{"compound": "β-silicon nitride", "space_group": "P63/m, No. 176", "method": "DFT-HSE06", "calculated direct band gap [eV]": 6.00, "lab value": "Si3N4 (Fd-3m): band gap 5.05 eV"}
{"compound": "CuAuO3", "space_group": "Cc, No. 9", "method": "DFT-r2SCAN", "magnetic moment [Bohr magnetons per atom]": 0.00}
{"compound": "Sr2TiTaO6", "space_group": "Fm-3m, No. 225", "method": "DFT-r2SCAN", "current spin polarization P (majority minus minority) [%]": 0.00, "minimum plasma frequency over all directions [eV]": 3.54, "largest principal plasma frequency [eV]": 3.54, "resistivity–mean free path product [10⁻¹⁶ Ω m²]": 20.3, "best-axis resistivity scaling figure of merit ρ0 × λ [10⁻¹⁶ Ω m²]": 20.3, "product of bulk resistivity and mean free path along the least favourable axis [10⁻¹⁶ Ω m²]": 20.3}
{"compound": "BaSrHgGe", "space_group": "Imma", "method": "DFT-r2SCAN", "compression modulus [GPa]": 32}